compound, symmetry, case, expt., method, result
Ba4MnZn3Ge4, #121, -, -, BEEF-vdW, atomic volume 27.4 Å³ per atom
trilithium tantalate, #12, +1% isotropic strain within the (001) plane, "unstrained Li3TaO4 (C2/c): volume = 9.43 Å³/atom (293 K, diffraction)", DFT (r2SCAN), atomic volume 9.5 Å³ per atom
ordered Sn0.375Si0.125Ge0.5, #38, -, -, AM05, atomic volume 27.1 Å³ per atom
Hf3Te2Se, R32, -, -, optB88-vdW, atomic volume 22.7 Å³ per atom
LaZnAl, Imm2, -1% biaxial strain in the (001) plane, -, DFT (r2SCAN), a-axis length 4.627 angstrom; unit-cell parameter b 7.689 angstrom; c lattice constant 7.673 angstrom; ρ_calc 5.627 g/cm³; average nearest-neighbor distance ⟨dNN⟩ 2.828 angstrom; shortest center-to-vertex distance in the Zn coordination polyhedron 2.663 angstrom
Sr3Be3Sb2AsH3, #146, -, -, DFT (PBEsol), effective mass of electrons 0.59 m0
GaAl4N2P3, #119, +1.6% isotropic strain within the (001) plane, -, PET-OMat-S (machine-learned potential), atomic volume 16.2 Å³ per atom
AgGaP2Se2S4, #1, -, -, PET-OMat-S+D3(BJ) (machine-learned potential), bulk modulus B0 29 GPa